formula & symmetry & functional & result & measured \\
\hline
GeTe & Pnma & r2SCAN+rVV10 & V/N 28.3 Å^3/atom & GeTe (Fm-3m): volume = 26.81 Å³/atom (diffraction) \\
X2-Y2SiO5 & C2/c & an optimally tuned hybrid (PBE-based, with a spin-orbit correction) & theoretical direct–fundamental bandgap difference (optimally tuned hybrid functional) 0.00 eV & - \\
SrH2Cl4 & Fdd2 & HSE06 & theoretical E_g^dir 7.00 eV; theoretical E_gap with SO coupling 6.99 eV & - \\
VTaSi4 & P2 & G0W0@r2SCAN & G0W0 quasiparticle lifetime of electrons 2 eV above the Fermi level 8.5 fs; G0W0 electron inelastic mean free path at 2 eV 1.5 nm; G0W0 electron inelastic mean free path at 5 eV 0.8 nm; τ_h at 2 eV (G₀W₀) 9.6 fs; inelastic mean free path (IMFP) of 2 eV holes from G₀W₀ 2.3 nm & - \\